silver by DFT-LDA (remark: doubtful) → density of states within about 0.2 eV of the Fermi level 0.252 states/eV per atom
tetragonal tin monophosphide by r2SCAN meta-GGA → density of states within about 0.2 eV of the Fermi level 0.237 states/eV per atom, mean Fermi velocity 14.05 10⁵ m/s, Drude plasma energy (mean over directions) 7.417 eV, Drude plasma energy (in the basal plane) 8.847 eV, Drude plasma energy (along c) 2.910 eV, resistivity times mean free path, ρλ (mean over directions) 12.56 10⁻¹⁶ Ω m²
Ir1 Pd1 Si2 [P4/mmm] by DFT (PBE) → density of states within about 0.2 eV of the Fermi level 0.690 states/eV per atom, mean Fermi velocity 4.641 10⁵ m/s
AuZnAs [F-43m] by r2SCAN meta-GGA → density of states within about 0.2 eV of the Fermi level 0.222 states/eV per atom, mean Fermi velocity 7.911 10⁵ m/s
AgCuIn2 [Pmm2] by DFT (PBEsol) → density of states within about 0.2 eV of the Fermi level 0.297 states/eV per atom, mean Fermi velocity 9.657 10⁵ m/s, shear modulus (Hill average) 15.44 GPa, Young's modulus (Hill average) 43.42 GPa, Drude plasma energy (mean over directions) 7.248 eV, resistivity times mean free path, ρλ (mean over directions) 10.91 10⁻¹⁶ Ω m²
Al2 Pt1 Rh1 [P4/mmm] by DFT (PBEsol) → density of states within about 0.2 eV of the Fermi level 0.384 states/eV per atom, mean Fermi velocity 5.934 10⁵ m/s, elastic constant C11 216.2 GPa, elastic constant C12 235.3 GPa, elastic constant C13 155.8 GPa, elastic constant C33 336.6 GPa
A15 trivanadium silicide by DFT (PBEsol) → density of states within about 0.2 eV of the Fermi level 1.526 states/eV per atom, elastic constant C11 247.2 GPa, elastic constant C12 189.7 GPa, elastic constant C44 54.07 GPa; vs experiment: C11 = 233.6 GPa (A15, single crystal, 77 K), C12 = 120.9 GPa (A15, single crystal, 298 K), C44 = 77.1 GPa (single crystal, 77 K, ultrasonic)
hcp cadmium, at 1 GPa by DFT (PBEsol) → density of states within about 0.2 eV of the Fermi level 0.213 states/eV per atom, mean Fermi velocity 14.44 10⁵ m/s
AlB2-type tantalum diboride [P6/mmm] by DFT (PBEsol) → density of states within about 0.2 eV of the Fermi level 0.336 states/eV per atom, mean Fermi velocity 8.795 10⁵ m/s, Drude plasma energy (mean over directions) 9.197 eV, Drude plasma energy (in the basal plane) 9.108 eV, Drude plasma energy (along c) 9.372 eV, resistivity times mean free path, ρλ (mean over directions) 5.719 10⁻¹⁶ Ω m²
aluminum diboride [P6/mmm] by r2SCAN meta-GGA → density of states within about 0.2 eV of the Fermi level 0.116 states/eV per atom, Drude plasma energy (mean over directions) 9.157 eV, Drude plasma energy (in the basal plane) 8.396 eV, Drude plasma energy (along c) 10.51 eV, resistivity times mean free path, ρλ (mean over directions) 9.212 10⁻¹⁶ Ω m², resistivity times mean free path, ρλ (in the basal plane) 11.28 10⁻¹⁶ Ω m²
γ′-TaCo₃ by DFT-LDA → density of states within about 0.2 eV of the Fermi level 1.034 states/eV per atom, mean Fermi velocity 2.482 10⁵ m/s
La1 Zn1 [Pm3̄m], on the lattice of LaCd by DFT (PBEsol) → density of states within about 0.2 eV of the Fermi level 1.170 states/eV per atom, mean Fermi velocity 3.546 10⁵ m/s
TiMoC [P3m1] by DFT (PBEsol) → density of states within about 0.2 eV of the Fermi level 0.637 states/eV per atom, mean Fermi velocity 2.080 10⁵ m/s, Drude plasma energy (mean over directions) 2.321 eV, Drude plasma energy (in the basal plane) 2.303 eV, Drude plasma energy (along c) 2.356 eV, resistivity times mean free path, ρλ (mean over directions) 18.61 10⁻¹⁶ Ω m²
TaP [P63/mmc], on the lattice of VP by r2SCAN meta-GGA → density of states within about 0.2 eV of the Fermi level 0.315 states/eV per atom, Drude plasma energy (mean over directions) 4.488 eV, Drude plasma energy (in the basal plane) 4.389 eV, Drude plasma energy (along c) 4.681 eV, resistivity times mean free path, ρλ (mean over directions) 14.45 10⁻¹⁶ Ω m², resistivity times mean free path, ρλ (in the basal plane) 14.97 10⁻¹⁶ Ω m²
C1 Nb1 P1 Ti1 [P4/mmm] by AM05 → density of states within about 0.2 eV of the Fermi level 0.489 states/eV per atom, mean Fermi velocity 6.010 10⁵ m/s